Calculated properties

Calculations on Al₄Ga₄P₅As₃ [Cm] with PET-OMat-S (machine-learned potential) (remark: without LO-TO splitting) yield an ω_max(Γ) of 415 cm^-1.

Calculations on Be2Ge [Fm-3m] (+2.25% biaxial strain in the (110) plane) with PBEsol (remark: without LO-TO splitting) yield an ω_max(Γ) of 377 cm^-1.

In the lab, InAs (P63mc) shows a highest zone-centre phonon of 217.2 cm⁻¹ (nanostructure, 78 K, Raman scattering). With GFN1-xTB (tight binding), we obtain for WZ InAs (+1.5% biaxial strain in the (0001) plane) (remark: without LO-TO splitting) an ω_max(Γ) of 227 cm^-1.

Calculations on NiPtCu [P3m1] with PET-OMat-S (machine-learned potential) (remark: without LO-TO splitting) yield an ω_max(Γ) of 260 cm^-1.

Calculations on PbSnCl₆ [R3] with PBE+D3(BJ) (remark: without LO-TO splitting) yield an ω_max(Γ) of 286 cm^-1.

With PBE, we obtain for PbSn₃O₈ [Cmmm] (remark: without LO-TO splitting) an ω_max(Γ) of 678 cm^-1.

Calculations on InTe [P6₃/mmc] (+0.8% uniaxial strain along [11-20]) with CHGNet 0.3.0+D3(BJ) (machine-learned potential) (remark: without LO-TO splitting) yield an ω_max(Γ) of 176 cm^-1.

Calculations on ReTe2 [P63/mmc] with rev-vdW-DF2 (remark: without LO-TO splitting) yield an ω_max(Γ) of 213 cm^-1.